{"compound": "Bi2O3", "space_group": "I-43d", "method": "r2SCAN meta-GGA", "volume per atom [Å^3/atom]": 21.9, "expt.": "Bi2O3 (P-421c): volume = 16.88 Å³/atom (diffraction)"}
{"compound": "beta-strontium cyanamide", "method": "r2SCAN meta-GGA", "volume per atom [Å^3/atom]": 17.2, "expt.": "volume = 17.12 Å³/atom (293 K, diffraction)"}
{"compound": "Mo3As5", "space_group": "#12", "method": "r2SCAN+rVV10", "volume per atom [Å^3/atom]": 16.6}
{"compound": "Ga2Se2S", "space_group": "#9", "method": "r2SCAN+rVV10", "heat of formation [eV per atom]": -0.73}
{"compound": "Li2SiO3", "space_group": "Cmc21", "method": "G0W0@r2SCAN", "computed smallest vertical QP gap minus fundamental QP gap (G₀W₀ without e–h interaction) [eV]": 0.36}
{"compound": "Ba2NiPdO5", "space_group": "#14", "method": "r2SCAN+U", "heat of formation [eV per atom]": -1.87}
{"compound": "InGeSi", "space_group": "#10", "method": "r2SCAN meta-GGA", "computed band gap [eV]": 0.00}
{"compound": "LaNdMn2As2Te2", "space_group": "P21/m", "method": "r2SCAN+rVV10", "mass density [g/cm³]": 6.15, "energy relative to the most stable decomposition products [meV/atom]": 9}
{"compound": "CaMn2GeN4", "space_group": "#14", "method": "r2SCAN meta-GGA", "volume per atom [Å^3/atom]": 11.6}
{"compound": "LiMoAsS", "space_group": "#160", "method": "r2SCAN+rVV10", "bulk modulus [GPa]": 83}
{"compound": "Nb8Fe15Ru", "space_group": "#166", "method": "DFT (PBEsol)", "heat of formation [eV per atom]": -0.16}
{"compound": "FeNi3", "space_group": "#194", "method": "r2SCAN meta-GGA", "volume per atom [Å^3/atom]": 10.8, "expt.": "FeNi3 (Pm-3m): volume = 11.14 Å³/atom (diffraction)"}
{"compound": "lead dioxide", "space_group": "#164", "system": "(0001) surface plane", "method": "r2SCAN+rVV10", "ionization potential [eV]": 8.23}
{"compound": "MgCd2FeSn2O8", "space_group": "#5", "method": "r2SCAN+U", "volume per atom [Å^3/atom]": 12.8}
{"compound": "Rb2CdOF2", "space_group": "#71", "method": "r2SCAN+rVV10", "mass density [g/cm³]": 4.77, "E_coh [eV per atom]": 3.45}
{"compound": "Ra4BaThMo2O12", "space_group": "#2", "method": "HSE06 hybrid DFT", "K0 [GPa]": 105, "elastic shear modulus μ at the HSE06 level [GPa]": 39, "elastic modulus E at the HSE06 level [GPa]": 105}
{"compound": "Hf2SiO6", "space_group": "#2", "method": "r2SCAN meta-GGA", "volume per atom [Å^3/atom]": 11.1}
{"compound": "Mn2FeN2", "space_group": "#139", "system": "double counting: fixed, bands: pbesol, kelvin: 600", "method": "PBEsol+DMFT at 600 K with a fixed double counting", "magnetic-ion PDOS normalized to the total DOS at the poorer DMFT gap edge (0 when the gap is absent or determined by a wide band) [%]": 0.00, "site-averaged persistent magnetic moment μ_Mn in DMFT [Bohr magnetons]": 3.46}
{"compound": "rutile-type iron dioxide", "method": "r2SCAN+U", "largest atomic magnetic moment [Bohr magnetons]": 3.28, "spontaneous magnetization [T]": 0.00, "energy of the lowest non-ferromagnetic order relative to the ferromagnetic state [meV per magnetic atom]": -101}
{"compound": "ThBe2C2", "space_group": "#140", "method": "r2SCAN meta-GGA", "magnetic moment [μ_B/atom]": 0.00}
{"compound": "CdGaAsO", "space_group": "#173", "method": "r2SCAN+rVV10", "mass density [g/cm³]": 5.60, "energy relative to the most stable decomposition products [meV/atom]": 135, "E_coh [eV per atom]": 3.46}
{"compound": "Co2NiCu3As3", "space_group": "#12", "method": "r2SCAN+rVV10", "magnetic moment [μ_B/atom]": 0.00}
{"compound": "Ni2HfO4", "space_group": "#63", "method": "r2SCAN+U", "magnetic moment [μ_B/atom]": 0.00}
{"compound": "Ba2CuO3", "space_group": "Immm", "method": "r2SCAN+U", "heat of formation [eV per atom]": -2.25}
{"compound": "Lu3O4", "space_group": "#2", "method": "r2SCAN+rVV10", "heat of formation [eV per atom]": -3.69}
{"compound": "YCdAsO", "space_group": "#129", "system": "light: lamp, lifetime: 1, gap: HSE06, bands: semilocal, shift: 0.3", "method": "AMSET (on r2SCAN's bands)", "remark": "with an input set by hand", "electron mobility in the cell [cm²/Vs]": 107.0, "hole mobility in the cell [cm²/Vs]": 28.8}
{"compound": "CuAsF6", "space_group": "R-3", "system": "(0001) surface", "method": "r2SCAN meta-GGA", "surface energy γ [J/m^2]": 0.08}
{"compound": "Rb4CaCr3Cl12", "space_group": "R-3", "method": "HSE06 hybrid DFT", "computed band gap [eV]": 2.69}
{"compound": "LaP2O6F", "space_group": "#2", "method": "r2SCAN+rVV10", "computed minimum direct band gap [eV]": 5.35}
{"compound": "SrMo2O6", "space_group": "#11", "method": "r2SCAN meta-GGA", "remark": "the magnetic order is undecided", "largest atomic magnetic moment [Bohr magnetons]": 0.56, "spontaneous magnetization [T]": 0.08, "unsigned degree of spin polarisation at EF [%]": 49, "energy of the lowest non-ferromagnetic order relative to the ferromagnetic state [meV per magnetic atom]": 1}
{"compound": "Cu2MoTe5", "space_group": "#1", "method": "r2SCAN+rVV10", "mass density [g/cm³]": 6.82, "energy relative to the most stable decomposition products [meV/atom]": 57, "E_coh [eV per atom]": 3.44, "N(EF) [per eV per atom]": 0.20}
{"compound": "YCuSe2", "space_group": "#156", "method": "r2SCAN+rVV10", "heat of formation [eV per atom]": -1.42}